{"compound": "Mg2Ag", "space_group": "P-62m", "method": "r²SCAN", "optical absorption per unit volume of a small spherical particle in water between 400 and 700 nm [μm²/μm³]": 8.3, "optical absorption per unit volume of a small spherical particle in water between 700 and 1350 nm [μm²/μm³]": 3.1}
{"compound": "triclinic C₁₄H₁₃ClO₄", "space_group": "#2", "method": "r2SCAN+rVV10", "C 2p electron count per atom (filled states)": 2.7, "occupied C 2p band centre relative to the VBM [eV]": -4.65, "H 1s electron count per atom (filled states)": 0.7, "occupied H 1s band centre relative to the VBM [eV]": -4.70, "O 2p electron count per atom (filled states)": 4.5, "occupied O 2p band centre relative to the VBM [eV]": -3.76}
{"compound": "triclinic C₂₀H₁₄O₄", "space_group": "#2", "method": "r2SCAN+rVV10", "average QTAIM charge of C [e]": 0.20, "average QTAIM charge of H [e]": 0.06, "average QTAIM charge of O [e]": -1.19}
{"compound": "orthorhombic lithium barium europium oxide (LiBaEuO₃)", "space_group": "#63", "method": "r²SCAN", "CBM effective mass [m0]": 6.60}
{"compound": "tetragonal strontium ruthenium tin boride (SrRu₂Sn₂B)", "space_group": "#123", "method": "r²SCAN", "DOS at the Fermi level [per eV per atom]": 0.33}
{"compound": "cubic cadmium iron oxide (Cd₂Fe₂O₇)", "space_group": "#227", "method": "r2SCAN+U", "opposite-spin valence band edge below the VBM [eV]": 0.31, "opposite-spin conduction band edge above the CBM [eV]": 0.47}
{"compound": "tetragonal Sc₂Cu₃Au intermetallic", "space_group": "#99", "method": "r²SCAN", "spectral position of the reflectivity minimum [nm]": 670, "reflectivity at the dip [%]": 42}
{"compound": "La2Rh4SnP3", "space_group": "P-4m2", "method": "r²SCAN", "unscreened free-carrier plasma energy ħω_p [eV]": 3.52, "unscreened plasma energy (minimum over polarisation directions) [eV]": 2.92, "lowest-energy plasmon [eV]": 15.90, "solar absorptance of an opaque sample [%]": 48, "visible light transmittance of a 10 nm film [%]": 31, "spectral width of the hyperbolic regime [eV]": 0.00}
{"compound": "CrNi8Ir2", "space_group": "C2/m", "method": "r²SCAN", "ΔE_f [eV/atom]": 0.0}
{"compound": "tetragonal SrSn₃ intermetallic", "space_group": "#99", "method": "r²SCAN", "Sn 5s electron count per atom (filled states)": 1.7, "tin 5s band centre (filled states only, Fermi level at zero) [eV]": -7.01, "Sn 5p electron count per atom (filled states)": 2.7, "tin 5p band centre (filled states only, Fermi level at zero) [eV]": -2.74}
{"compound": "triclinic nickel chromium sulfide (NiCr₅S₈)", "space_group": "#2", "method": "r²SCAN", "Ni 3d electron count per atom (filled states)": 8.6, "nickel 3d band centre (filled states only, Fermi level at zero) [eV]": -2.72, "Cr 3d electron count per atom (filled states)": 4.7, "chromium 3d band centre (filled states only, Fermi level at zero) [eV]": -2.98, "S 3p electron count per atom (filled states)": 4.7, "sulfur 3p band centre (filled states only, Fermi level at zero) [eV]": -4.16}
{"compound": "rhombohedral cobalt scandium iodide (CoSc₇I₁₂)", "space_group": "#148", "method": "r2SCAN+rVV10", "bulk modulus divided by modulus of rigidity": 1.43, "longitudinal acoustic velocity [km s⁻¹]": 3.03, "speed of sound (transverse waves) [km s⁻¹]": 1.82, "Debye velocity [km s⁻¹]": 2.01, "Debye temperature [K]": 188, "minimal lattice thermal conductivity (k_min) [W/mK]": 0.37}
{"compound": "stibnite antimony(III) sulfide", "system": "121Sb Mössbauer parameters", "method": "r2SCAN+rVV10", "mean isomer shift δ with respect to InSb [mm/s]": -6.17}
{"compound": "trigonal cesium zinc plutonium chloride (CsZnPuCl₆)", "space_group": "#149", "method": "r2SCAN+rVV10 shifted to the HSE06 gap", "photon energy hν at the 1 per micron onset of direct absorption [eV]": 5.45, "calculated absorption threshold measured from the band-gap energy [eV]": 1.84, "photon energy hν at the 10 per micron onset of direct absorption [eV]": 6.18, "direct absorption coefficient at 589 nm [per μm]": 0.00, "limiting efficiency of a 0.5-micrometre-thick solar cell based on the direct absorption spectrum [%]": 0.1}
{"compound": "orthorhombic S2 Se1 Tl1 U1", "space_group": "#59", "method": "r2SCAN+rVV10", "average QTAIM charge of Tl [e]": 0.59, "average QTAIM charge of U [e]": 2.12, "average QTAIM charge of Se [e]": -0.77, "average QTAIM charge of S [e]": -0.97}
{"compound": "monoclinic yttrium zinc sulfide (Y₆ZnS₅)", "space_group": "#12", "method": "r²SCAN", "ΔE_f [eV/atom]": -2.0}
{"compound": "monoclinic nickel rhodium sulfide (NiRhS₄)", "space_group": "#14", "method": "r²SCAN", "plasma frequency [eV]": 1.86, "v_F,rms [×10⁵ m/s]": 2.12, "product of resistivity and mean free path [×10⁻¹⁶ Ω m²]": 32.9, "minimum plasma frequency [eV]": 1.60, "highest plasma frequency ω_p in any direction [eV]": 2.02, "ρλ product along the best axis [×10⁻¹⁶ Ω m²]": 28.4}
{"compound": "triclinic Ca1 Cr4 O16 P4", "space_group": "#1", "method": "r2SCAN+U", "ΔE_hull [meV/atom]": 96, "ρ_calc [g/cc]": 3.40}
{"compound": "orthorhombic Al1 Ba3 Br1 S4", "space_group": "#62", "method": "r2SCAN+rVV10", "V/N [A^3/atom]": 28, "measured": "volume = 27.84 Å³/atom (296 K, diffraction)"}
{"compound": "orthorhombic scandium silver selenide (Sc₂AgSe)", "space_group": "#63", "method": "r²SCAN", "Re ε_r at 633 nm wavelength": -2.1, "imaginary part of the dielectric function at 633 nm": 7.9}
{"compound": "orthorhombic cesium lanthanum cadmium telluride (CsLaCdTe₃)", "space_group": "#63", "method": "r2SCAN+rVV10", "occupied Cd 4d band centre relative to the VBM [eV]": -8.28, "Te 5s electron count per atom (filled states)": 1.8, "occupied Te 5s band centre relative to the VBM [eV]": -10.07, "Te 5p electron count per atom (filled states)": 4.8, "occupied Te 5p band centre relative to the VBM [eV]": -1.41}
{"compound": "tetragonal TiCu₅Sn₂ intermetallic", "space_group": "#123", "method": "r²SCAN", "R(450 nm) [%]": 58, "R(550 nm) [%]": 59, "R(633 nm) [%]": 58, "R(650 nm) [%]": 58}
{"compound": "monoclinic strontium americium osmium oxide (Sr₂AmOsO₆)", "space_group": "#14", "method": "r²SCAN", "NN Os–O separation [Å]": 1.97, "NN Am–O separation [Å]": 2.25, "NN Sr–O separation [Å]": 2.54}
{"compound": "tetragonal V₂Co₉Al intermetallic", "space_group": "#123", "method": "r²SCAN", "R(450 nm) [%]": 61, "R(550 nm) [%]": 65, "R(633 nm) [%]": 68, "R(650 nm) [%]": 68}